DFT results

According to DFT (PBE), aluminum on the germanium site in Ti3VSi2Ge2 (space group Pmmm) (under -1.6% of biaxial strain in the (001) plane (on the ordered crystal's own axes), 25% Al) has a density of states within about 0.4 eV of the Fermi energy of 0.707 states/eV per atom.
At the DFT (PBE) level, a neutral vacancy on the tin sublattice in PbSn (space group F-43m) (32-atom cell) (remark: doubtful) shows a density of states within about 0.4 eV of the Fermi energy of 0.444 states/eV per atom.
According to r2SCAN meta-GGA, TiTaSi4 (space group F222) (remark: doubtful: it includes the strain energy of another functional's geometry) has a heat of formation of -0.50 eV/atom.
At the DFT (PBEsol) level, Zn2PI (space group P3m1) shows a bulk elastic modulus of 33 GPa.
According to DFT (PBE), a neutral vacancy on the tellurium sublattice in Zn4SSeTe2 (space group Amm2) (32-atom cell, from the pure elements) has a formation enthalpy of 2.86 eV.
In experiments on W0.5Mo0.5Se2 (monolayer, P63/mmc), the optical gap is 1.65 eV (monolayer, 12 K, photoluminescence). At the vdW-DF-cx level, chlorine on the selenium site (site 2 of 4) in ordered W0.5Mo0.5Se2 (space group P-3m1) (1 in 24) (remark: doubtful) shows a calculated largest E_g near the Fermi energy of 0.513 eV.
According to B3LYP, ordered Zn0.5Cd0.5S (space group P-4m2) has a calculated E_g of 3.02 eV.
According to HSE06 hybrid DFT, a (11-20)-oriented surface of Ba2ScTaS6 (space group R-3) (3.5 Å film) has an electron affinity (EA) of 4.95 eV.
According to MACE-MPA-0 (machine-learned potential), Ca6SiCO2 (space group Fm-3m) has a heat of formation of -1.12 eV/atom.
According to DFT (PBEsol), a (001)-oriented surface of IrCo (space group C2/m) (17.3 Å film) has a density of states within about 0.2 eV of the Fermi energy of 1.451 states/eV per atom, a spin polarization P close to the Fermi level of -15.22 % and a maximum local spin moment of 1.511 Bohr magnetons.
According to DFT-LDA, a neutral sulfur-on-selenium antisite in ordered PbS0.5Se0.5 (space group Pmm2) (32-atom cell) has a calculated E_gap (HOMO-LUMO) of 0.112 eV.
According to LDA (VWN), a (001)-oriented surface of beta-Sn (space group I41/amd) (11.1 Å film) (remark: doubtful) has a density of states within about 0.2 eV of the Fermi energy of 0.469 states/eV per atom.
At the PBE0 level, Li2CrO4 (space group Cmcm) shows a calculated largest E_g near the Fermi energy of 4.618 eV and a calculated E_gap (HOMO-LUMO) of 4.618 eV.
According to DFT (PBEsol), As substituting for Ge (site 1 of 6) in SnSi5Ge6 (space group P3m1) (1 in 24) has a lattice constant a of 4.004 Å, a unit cell dimension c of 19.45 Å, an avg. dopant–NN distance (4 neighbors) of 2.457 Å and a ΔV/V (per-atom volumes) of 0.196 %.
At the DFT-LDA level, a (111)-oriented surface of PdMg3 (space group Pm-3m) (9.6 Å film) (remark: doubtful) shows a density of states within about 0.2 eV of the Fermi energy of 0.439 states/eV per atom.
As measured, Zr0.5Ti0.5O2 (alloy, Pbcn) has a band gap of 3.65 eV (diffuse reflectance at room temperature). According to r2SCANh, ordered Zr0.5Ti0.5O2 (space group P2/c) has a calculated E_g of 4.11 eV.
In experiments on SnO (P4/nmm), the ionisation energy is 4.65 eV (film, p-type, measured in air, photoelectron spectroscopy in air). According to PBE+D3(BJ), a 2D sheet of SnO (space group Pmn21) (1 layer) has an ionization potential (IP) of 5.40 eV.
At the MACE-MPA-0 (machine-learned potential) level, 1T-PtSSe (remark: doubtful: it includes the strain energy of another functional's geometry) shows a heat of formation of -0.31 eV/atom.
According to WC, the (11-20) surface of MgCdZnTe3 (space group P3m1) (9.1 Å film) has an ionization potential (IP) of 5.53 eV.
According to DFT-LDA, ordered HfSe0.25S1.75 (space group P3m1) has a direction-averaged hole mass m_h (harmonic mean) of 0.614 mₑ.
At the DFT-LDA level, a (11-20)-oriented surface of K2Pb2PSb (space group P3m1) (6.7 Å film) shows an ionization potential (IP) of 3.66 eV.
At the DFT (PBEsol) level, LaRu3Si2 (space group P6/mmm) (remark: doubtful) shows a density of states within about 0.4 eV of the Fermi energy of 0.852 states/eV per atom.
According to r2SCAN meta-GGA, the neutral tin self-interstitial in Ag9In2Sn (space group P2/m) (24-atom cell) has a density of states within about 0.4 eV of the Fermi energy of 0.263 states/eV per atom.
According to DFT (PBE), LiY3S3Te2 (space group P-62m) has a heat of formation of -1.40 eV/atom.